{"compound": "C9H9ClN2O2", "space_group": "P-1", "system": "+0.8% biaxial strain in the (001) plane", "method": "LDA", "hole mass (harmonic mean over directions) [m_e]": 2.572}
{"compound": "monoclinic CsHgAlP2", "space_group": "C2/m", "method": "r2SCAN", "remark": "doubtful", "hole mass (harmonic mean over directions) [m_e]": 0.468}
{"compound": "monoclinic V5Au7", "space_group": "C2/m", "method": "MACE-MPA-0 (machine-learned potential)", "volume [Å³/atom]": 16.1}
{"compound": "monoclinic C10H4Br2N4S4", "space_group": "P2_1/c", "system": "external pressure of 1 GPa", "method": "r2SCAN+D3(BJ)", "hole mass (harmonic mean over directions) [m_e]": 1.105}
{"compound": "C3H6N10O3", "space_group": "P1", "system": "at 4 GPa", "method": "PBEsol+D3(BJ)", "calculated smallest direct gap [eV]": 1.459}
{"compound": "rhombohedral SrMgS2O8", "space_group": "R-3", "method": "SevenNet-l3i5 (machine-learned potential)", "shear modulus (Hill average) [GPa]": 31.75, "Young's modulus (Hill average) [GPa]": 79.16, "elastic constant C11 [GPa]": 113.6, "elastic constant C12 [GPa]": 37.83, "elastic constant C13 [GPa]": 31.04, "elastic constant C33 [GPa]": 62.93}
{"compound": "orthorhombic NiFe3O6", "space_group": "Cmmm", "method": "PBEsol", "remark": "not the ground state; doubtful", "energy of formation [eV/atom]": -1.13}
{"compound": "orthorhombic ordered Sn0.25Si0.25Ge0.5", "space_group": "Pmc2_1", "method": "MACE-MPA-0 (machine-learned potential)", "volume [Å³/atom]": 25.1}
{"compound": "chalcopyrite copper indium disulfide", "space_group": "I-42d", "system": "external pressure of 1.5 GPa", "method": "PBEsol", "remark": "doubtful: the gap is so narrow that the bands may be crossed or inverted", "calculated smallest direct gap [eV]": 0.067, "lab value": "CuInS2 (chalcopyrite, I-42d) at ambient pressure: band gap = 1.43 eV"}
{"compound": "monoclinic C4H10Se", "space_group": "P2_1", "system": "external pressure of 4 GPa", "method": "rVV10", "lattice constant a [Å]": 4.939, "lattice constant b [Å]": 4.691, "lattice constant c [Å]": 9.973, "density [g/cm³]": 1.996, "mean distance to the nearest neighbour [Å]": 1.148, "shortest distance from Se to its first shell of neighbours [Å]": 1.490}
{"compound": "orthorhombic CoRhAs2", "space_group": "Pmn2_1", "method": "mBEEF", "volume [Å³/atom]": 14.0}
{"compound": "orthorhombic Ca3PSb", "space_group": "Pmmn", "system": "in the Sr3PSb lattice", "method": "TASK", "calculated smallest direct gap [eV]": 1.835}
{"compound": "Li2Ga2SiS6", "space_group": "Cc", "method": "r2SCAN", "mean electron mass [m_e]": 0.47}
{"compound": "rhombohedral MgZnSSe", "space_group": "R3m", "system": "+2% (10-10) biaxial strain, out-of-plane dimension fixed", "method": "HSE06@PBE", "calculated smallest direct gap [eV]": 2.729}
{"compound": "InGa3Al3As7", "space_group": "R3m", "system": "-1.5% biaxial strain in the (0001) plane", "method": "r2SCAN", "volume [Å³/atom]": 23.1}
{"compound": "tetragonal MnNi3", "space_group": "I4/mmm", "method": "r2SCAN", "remark": "doubtful", "volume [Å³/atom]": 11.2, "lab value": "MnNi3 (Pm-3m): volume = 11.60 Å³/atom (diffraction)"}
{"compound": "orthorhombic CaLaPt2Si4", "space_group": "Amm2", "method": "N12", "energy of formation [eV/atom]": -0.94}
{"compound": "Zr5Au4Co", "space_group": "P4/mmm", "method": "PBEsol", "spin polarisation near the Fermi level [%]": 1.97}
{"compound": "rhombohedral TiTa2SnC4", "space_group": "R3m", "method": "PET-OMAD-S (machine-learned potential)", "shear modulus (Hill average) [GPa]": 133.4, "Young's modulus (Hill average) [GPa]": 338.4, "elastic constant C11 [GPa]": 453.5, "elastic constant C12 [GPa]": 148.9, "elastic constant C13 [GPa]": 139.6, "elastic constant C33 [GPa]": 427.7}
{"compound": "RbKMgSnTe4", "space_group": "P4222", "method": "PBEsol", "energy of formation [eV/atom]": -0.68}
{"compound": "rhombohedral LaYScAlO6", "space_group": "R3", "method": "HSE06", "calculated band gap [eV]": 5.96}
{"compound": "MnRuRhGe", "space_group": "F-43m", "system": "-1% biaxial strain in the (001) plane", "method": "r2SCAN", "density of states within about 0.2 eV of the Fermi level [states/eV per atom]": 0.539, "mean Fermi velocity [10⁵ m/s]": 2.803, "spin polarisation near the Fermi level [%]": 88.28, "largest spin moment on one atom [μB]": 3.567, "energy relative to the unstrained cell [meV/atom]": 2.819, "mean in-plane stress, positive in tension [GPa]": -3.141}
{"compound": "orthorhombic LuFeSi", "space_group": "Cmcm", "method": "LDA", "remark": "doubtful: it includes the strain energy of another functional's geometry", "energy relative to the Pnma structure [meV/atom]": 69.86}
{"compound": "rhombohedral HfTiCSi", "space_group": "R3m", "method": "PBEsol", "density of states within about 0.2 eV of the Fermi level [states/eV per atom]": 0.397, "mean Fermi velocity [10⁵ m/s]": 4.802}
{"compound": "rhombohedral Pb3CdTe4", "space_group": "R-3m", "method": "r2SCAN+rVV10", "mean electron mass [m_e]": 0.14}
{"compound": "rhombohedral Ga3AlBSb5", "space_group": "R3m", "method": "PET-OMAD-S (machine-learned potential)", "lowest optical phonon at the zone centre (negative if imaginary) [cm⁻¹]": 32.48}
{"compound": "monoclinic Li2Tl2SiS6", "space_group": "Cc", "method": "r2SCAN+SOC", "mean electron mass [m_e]": 0.37}
{"compound": "monoclinic Cr2W5", "space_group": "C2/m", "system": "(010) biaxial strain, ε = -1.2%", "method": "SevenNet-l3i5 (machine-learned potential)", "volume [Å³/atom]": 14.9}
{"compound": "double perovskite barium erbium niobate", "method": "r2SCAN", "energy of formation [eV/atom]": -3.35}
{"compound": "rhombohedral TcCuF6", "space_group": "R-3", "system": "(0001) biaxial strain, ε = +0.75%", "method": "AM05", "remark": "doubtful: the average over energy may be far from the value at the Fermi level itself, and can even change the other way", "density of states within about 0.2 eV of the Fermi level [states/eV per atom]": 1.513}
{"compound": "trigonal Sn3Ge2Si7", "space_group": "P3m1", "system": "(11-20) biaxial strain, ε = -2%", "method": "HISS+SOC", "calculated band gap [eV]": 0.59}
{"compound": "Mg5Zn2Se3Te4", "space_group": "R3m", "method": "LDA", "remark": "doubtful: it includes the strain energy of another functional's geometry", "energy of formation [eV/atom]": -0.82}